DFT results

At the DD-r2SCANH with spin-orbit coupling level, Rb2LiLaBr6 (Fm-3m, no. 225) shows a calculated bandgap of 6.79 eV. At the GGA-PBE level, zincblende LiBr shows a calculated bandgap of 4.93 eV. In the lab, LiBr (Fm-3m) shows a band gap of 7.6 eV. At the HSE level, KNaO (P-1, no. 2) shows a calculated bandgap of 3.06 eV. According to r2SCAN+rVV10, W3Se4Br2Cl2 (Cm, no. 8) has a calculated bandgap of 0.98 eV. According to G0W0 with spin-orbit coupling, Zn5TeSe4 (I-4m2) has a calculated bandgap of 2.15 eV. According to HSE, LaAuO2 (Pbcm, no. 57) has a calculated bandgap of 0.97 eV. According to HSEsol, TlGeBr3 (Pm-3m) has a calculated bandgap of 0.55 eV. According to HSE, Hf7O11N2 (P1, no. 1) has a calculated bandgap of 5.04 eV. At the r2SCAN+U level, CsMn2F6 (I-4m2) shows a calculated bandgap of 1.01 eV. At the HSE level, ZrO2 (I4/mmm, no. 139) shows a calculated bandgap of 5.94 eV. In experiments on ZrO2 (P21/c), the band gap is 5.5 eV. According to HSE, Tl4V2O7 (P-3m1, no. 164) has a calculated bandgap of 3.13 eV. At the an optimally tuned hybrid with spin-orbit coupling level, NaBaAs (P-62m, no. 189) shows a calculated bandgap of 1.60 eV. According to r2SCAN+rVV10, CsFeF3 (C2/m, no. 12) has a calculated bandgap of 0.76 eV. According to r²SCAN, NaZnPO4 (P21/c, no. 14) has a calculated bandgap of 4.47 eV. According to HSE, 6R-PbI2 (R-3m) has a calculated bandgap of 2.95 eV. Experimentally, PbI2 (hexagonal, P-3m1) has a band gap of 2.3 eV (300 K, direct). According to HSE, Pd2S3Cl (C2/m, no. 12) has a calculated bandgap of 1.16 eV. According to r2SCAN+U, SrMnO2 (Pnma, no. 62) has a calculated bandgap of 2.28 eV. According to DD-r2SCANH with spin-orbit coupling, RbAuC2 (P4/mmm) has a calculated bandgap of 3.47 eV. According to GGA-PBE, NbVO2 (R-3m, no. 166) has a calculated bandgap of 0.00 eV. According to GGA-PBE, SiNH (P213, no. 198) has a calculated bandgap of 3.70 eV. At the HSE level, GaAl3O6 (Pmn21, no. 31) shows a calculated bandgap of 5.80 eV. When GaAl3O6 (alloy, R-3c) is measured, the band gap is 7.88 eV (film, XPS energy-loss onset). According to HSE, LiScZr2S6 (P-31m, no. 162) has a calculated bandgap of 1.91 eV. At the r²SCAN level, ZnBeSe2 (I-42d, no. 122) shows a calculated bandgap of 3.16 eV. According to HSE, CsSiI3 (R3m, no. 160) has a calculated bandgap of 0.67 eV.